TiSnPtS6 (R3), +2.4% biaxial strain in the (0001) plane
functional: rVV10
remark: doubtful: the cells may differ in a second way, such as a distortion that only some of them made, so their differences needn't come from the stated change
minimum optical phonon frequency ω_min at the Γ point (imaginary modes negative): 68.90 1/cm

La2CoGe (R3m)
functional: HSE06 hybrid DFT
N(E) within ~0.2 eV of E_F: 0.475 states/eV per atom
Fermi-surface average of v_F: 3.362 10⁵ m/s

AgAlSe2 (P3m1), -0.5% biaxial strain in the (0001) plane
functional: HSE06 hybrid DFT
computed minimum vertical band gap: 1.985 eV
experimental value: unstrained AgAlSe2 (I-42d): band gap 2.55 eV

In4P2AsSb (P3m1), -2% biaxial strain in the (0001) plane
functional: HSE06 hybrid DFT
computed band gap: 0.0 eV

hexagonal BN, -2.4% biaxial strain in the (0001) plane
functional: DFT-LDA
volume: 8 Å³/atom
experimental value: unstrained BN (P63/mmc): volume 9.04 Å³/atom (diffraction)

double perovskite Sr2AlTaO6 (Fm-3m), +3% biaxial strain in the (110) plane
functional: HSE06 hybrid DFT
computed minimum vertical band gap: 4.916 eV

SrLi2Al3 (P6/mmm)
functional: PET-MAD-S 1.6 (machine-learned potential)
minimum optical phonon frequency ω_min at the Γ point (imaginary modes negative): 105.5 1/cm

ordered Zr2Si0.75Ge0.25 (P422)
functional: r2SCAN meta-GGA
N(E) within ~0.4 eV of E_F: 0.497 states/eV per atom
largest normal-mode wavenumber at the simulation cell's Brillouin-zone center: 332.9 1/cm
mixing energy relative to Zr2Si and Zr2Ge in the I4/mcm structure: 1.218 meV atom⁻¹